Calculated properties

compound & symmetry & case & theory & remark & result & measured \\
\hline
ordered In₀.₂₅Ga₀.₇₅N & Amm2 & -1.5% (010) biaxial strain & GLLB-SC & - & direction-averaged hole mass mh (harmonic mean) 0.366 m0 & - \\
SiGe3O8 & Immm & - & PET-OMat-S (machine-learned potential) & - & mean atomic volume 9.3 Å³ per atom & - \\
InS & - & sheet & DFT-PBE & - & direction-averaged hole mass mh (harmonic mean) 3.668 m0 & - \\
AlRuAuNi & Pmmm & at 9 GPa & PET-OMat-S (machine-learned potential) & - & mean atomic volume 13.3 Å³ per atom & - \\
ramsdellite manganese dioxide & Pnma & +3% biaxial strain in (001), no Poisson relaxation & DFT-PBE & - & net magnetic moment μ 0.00 μB per atom & - \\
Sn₂NiCu₅ & Pmm2 & - & DFT-r2SCAN & - & DOS within ~0.2 eV of EF 0.334 states/eV per atom & - \\
ordered InP₀.₁₂₅As₀.₈₇₅ & I-42m & -0.75% (110) biaxial strain & DFT-PBEsol & - & calculated band gap Eg 0.00 eV & - \\
InSc₆N₇ & Immm & - & DFT (LDA) & doubtful: the gap is so narrow that the bands may be inverted & electron effective mass 0.24 m0 & - \\
Zn₆HfSrGe₃ & P-6 & - & PET-OMat-S (machine-learned potential) & - & ΔEf -0.22 eV per atom & - \\
Sn2Pb3Si3 & P3m1 & - & DFT-PBEsol & - & mean atomic volume 27.7 Å³ per atom & - \\
VTa₃ & P2/m & +1.6% (001) biaxial strain & DFT-PBEsol & - & mean atomic volume 16.8 Å³ per atom & - \\
C₂Si₃ & C2/m & - & DFT-PBE & - & mean atomic volume 11.9 Å³ per atom & - \\
Cd3SeTe2 & Imm2 & - & DFT-PBEsol & - & mean atomic volume 32.1 Å³ per atom & - \\
TeMoO₆ & P2₁/m & - & rVV10 & - & mean atomic volume 12.8 Å³ per atom & - \\
AlSc₂N₃ & P-3m1 & - & DFT-r2SCAN & - & mean atomic volume 10.3 Å³ per atom & - \\
PtFeNi6 & Fm-3m & - & DFT-PBEsol & - & DOS within ~0.2 eV of EF 1.147 states/eV per atom; electron spin polarization in an energy window around EF -68.24 %; max. atomic spin moment ms 2.966 μB & - \\
Pb₂Pd & I4/mcm & +4.5% (001) biaxial strain & DFT-r2SCAN & - & lattice parameter a 7.251 Å; lattice parameter c 5.682 Å; mass per unit volume 11.58 g/cm3; mean nearest-neighbour distance 2.990 Å; shortest Pd–neighbor distance in the first coordination shell 2.841 Å; longest Pd bond length in the first coordination shell 3.064 Å & unstrained Pb2Pd (I4/mcm): a = 6.863, c = 5.84 Å (powder XRD) \\
hafnium oxide (HfO₂) & P-3m1 & shear strain of +3.6% between the [11-20] and [0001] directions & HSE06@PBE & - & calculated band gap Eg 6.27 eV & unstrained HfO2 (amorphous): band gap = 5.7 eV (electron energy loss spectroscopy) \\
CdMg2ZnS3Se & Cm & -2.4% biaxial strain in the (001) plane & PBEsol+D3(BJ) & - & calculated smallest direct gap 2.100 eV & - \\
Cu2Al2Se3Te & C2 & +1.6% uniaxial strain along [100] & DFT-HSE06 & - & calculated band gap Eg 1.93 eV & - \\
L12 Pd₃Au & - & - & PET-OMAD-S (machine-learned potential) & - & mean atomic volume 15.1 Å³ per atom & - \\
YAlN2 & Ima2 & - & DFT-PBEsol & doubtful: it includes the strain energy of another functional's geometry & ΔEf -1.28 eV per atom & - \\
NaSr2AsI2 & P-6m2 & - & DFT-PBEsol & - & min. optical phonon freq. at Γ (imag. as negative) 37.73 cm^-1 & - \\
rutile tantalum dioxide & P4₂/mnm & - & DFT-PBE & - & mean atomic volume 12.0 Å³ per atom & TaO2 (I41/a): volume = 11.31 Å³/atom (diffraction) \\